Simulation summary

## Al3P2Sb in I-4m2, +2% biaxial strain parallel to (001)
SOGGA results
calculated band gap: 0.86 eV

## Mg5AsP7 in Cm
r²SCAN results
formation energy: -0.50 eV/atom

## SrAg5 in F-43m, at 0.5 GPa
DFT-LDA results
remark: doubtful
density of states within about 0.2 eV of the Fermi level: 0.501 states/eV per atom

## Pt4Mg3In5 in P-43m
GGA-PBEsol results
highest zone-centre vibration of the computed cell: 236.9 cm⁻¹

## Zr4SiC2S in P-6m2
PET-OMat-S (machine-learned potential) results
remark: without LO-TO splitting
highest zone-center phonon: 552 cm-1

## spinel cadmium indium oxide in Fd-3m
rev-vdW-DF2 results
volume: 14.5 Å³/atom
experimental value: volume = 13.75 Å³/atom (diffraction)

## ZrV2Mo3 in Cmmm
vdW-DF2 results
density of states within about 0.2 eV of the Fermi level: 0.986 states/eV per atom

## SrSn2Br5Cl in Cm
r²SCAN results
mean distance from the Sn site to its 7 nearest neighbours: 3.120 Å

## Al4PAsSb2 in Amm2
TM results
volume: 25.0 Å³/atom

## La2NiSb in Amm2
HSE results
density of states within about 0.2 eV of the Fermi level: 0.784 states/eV per atom
mean Fermi velocity: 2.499 10⁵ m/s
shear modulus (Hill average): 27.90 GPa
Young's modulus (Hill average): 72.34 GPa
Poisson's ratio (Hill average): 0.296
longitudinal speed of sound in a polycrystal: 3.746 km/s

## BaMg2O3 in Immm, -2.25% (010) biaxial strain, out-of-plane dimension fixed
HSEsol results
calculated band gap: 4.59 eV

## Na2MgGeTe4 in I-42m
HISS results
volume: 29.9 Å³/atom

## LaRhAu2 in I4/mmm
DFT-LDA results
density of states within about 0.2 eV of the Fermi level: 0.195 states/eV per atom
mean Fermi velocity: 6.546 10⁵ m/s

## SrCaNBr in R-3m
HSE results
formation energy: -1.41 eV/atom

## VNO in P21/c
GGA-PBEsol results
transverse speed of sound in a polycrystal: 4.811 km/s
elastic Debye temperature: 775.4 K

## RuPdAs in F-43m
PET-OMat-S (machine-learned potential) results
volume: 16.2 Å³/atom

## Mg2ZnSSe2 in Imm2
HLE16 results
mean electronic relative permittivity: 3.918
long-wavelength refractive index (mean over directions): 1.979

## RbLi2OCl in P4/mmm
HSE results
onset of strong absorption (10 per μm): 5.173 eV
reflectance at 589 nm: 6.033 %
refractive index at 589 nm: 1.651
extinction coefficient at 589 nm: 0.000
refractive index at 193 nm: 1.781
extinction coefficient at 193 nm: 0.426

## SrPdP in I41md
GGA-PBEsol results
volume: 21.0 Å³/atom

## MgCdPt2In2 in P-4m2, +2% biaxial strain parallel to (001)
GGA-PBEsol results
remark: without LO-TO splitting
highest zone-center phonon: 250 cm-1

## VRhCo4 in F-43m
GGA-PBEsol results
remark: doubtful
elastic constant C44: 98.76 GPa
largest spin moment on one atom: 1.497 μB
Poisson's ratio (Hill average): 0.316
longitudinal speed of sound in a polycrystal: 6.146 km/s
transverse speed of sound in a polycrystal: 3.191 km/s
elastic Debye temperature: 471.7 K

## cadmium aluminum oxide (CdAl2O4) in Pnma
SevenNet-0 (machine-learned potential) results
bulk modulus: 188 GPa

## cobalt monoboride (CoB) in Pnma, +1.5% biaxial strain parallel to (010)
r²SCAN results
calculated band gap: 0.00 eV
experimental value: unstrained CoB (Pnma): band gap = 0 eV (a metal, no gap)

## InBiO2 in P63/mmc
BEEF-vdW results
remark: without LO-TO splitting
highest zone-center phonon: 483 cm-1